Calculated properties

Formula  Symmetry  System  Theory  Remark  Result  lab value
trigonal NbZr₂O₆  P3̄m1, trigonal  (0001) plane strained biaxially by +1.2%  GGA-PBEsol  -  calculated bandgap energy 0.00 eV  -
CGeSi10  Cm  -  PET-OMat-S (machine-learned potential)  -  average volume per atom 18.8 A^3/atom  -
Ba2CaAs2  Cmc21  -  MACE-MPA-0 (machine-learned potential)  without LO-TO splitting  highest phonon wavenumber at q = 0 (without LO–TO splitting) 198 1/cm  -
monoclinic SnSiO₄  P2₁, monoclinic  -  PW91  doubtful: it includes the strain energy of another functional's geometry  ΔH_f -2.03 eV per atom  -
tetragonal SrCo₂As₂  I4/mmm, tetragonal  [001]–[110] shear strain: +2.25%  GGA-PBE  -  density of states within about 0.2 eV of the Fermi energy 0.685 states/eV per atom; spin polarization around the Fermi energy 28.84 %; largest atomic spin magnetic moment 0.448 Bohr magnetons  -
NdNiAuSi3  P-6m2  -  GGA-PBE  -  density of states within about 0.2 eV of the Fermi energy 0.974 states/eV per atom; spin polarization around the Fermi energy 55.54 %; largest atomic spin magnetic moment 3.116 Bohr magnetons  -
hexagonal TaNbC₂  P6̄m2, hexagonal  -  RPBE  -  ΔH_f -0.52 eV per atom  -
orthorhombic tridymite (SiO₂)  C222₁, orthorhombic  under uniaxial strain of +0.8% in the [100] direction  non-SCC DFTB (tight binding)  -  E_strain 0.123 meV per atom; uniaxial tensile stress (negative in compression) 0.349 GPa  -
α-BeCl2  Ibam  -  MACE-MPA-0+D3(BJ) (machine-learned potential)  -  average volume per atom 22.6 A^3/atom  volume = 22.58 Å³/atom (diffraction)
orthorhombic BrF₃  Cmc2₁, orthorhombic  -  r2SCAN+rVV10  doubtful: it relaxed to a cell whose proportions differ from the given one's by over 8%  electron band mass 1.48 m0  -
rhombohedral InBr₃  R3̄c, rhombohedral  -  PBE+D3(BJ)  -  electron band mass 0.31 m0  -
tetragonal Ba₂FeSn₂O₇  P4̄2₁m, tetragonal  -  PBE+U  -  lattice constant a 8.842 Å; c-axis lattice parameter 5.847 Å  -
cubic Mo₃Mn₂₀C₆  Fm3̄m, cubic  -  GGA-PBE  -  lattice constant a 10.50 Å  -
In₃GaSe₃S  -  two-dimensional structure, isotropic in-plane strain of -1.2%  GGA-PBEsol  doubtful  IP 5.98 eV  -
ScGe2SbTe5  P3m1  -  rVV10  -  lattice constant a 4.284 Å; c-axis lattice parameter 17.28 Å; volumetric mass density 5.742 g/cm3; mean nearest-neighbor separation 2.963 Å; smallest first-neighbour distance of antimony 3.002 Å; distance from antimony to the furthest atom in its first coordination sphere 3.343 Å  -
α-CsPbI₃  Pm3̄m, cubic  external pressure of 1 GPa  PET-OMAD-S+D3(BJ) (machine-learned potential)  -  average volume per atom 44.1 A^3/atom  CsPbI3 (Pnma) at ambient pressure: volume = 47.46 Å³/atom (295 K, diffraction)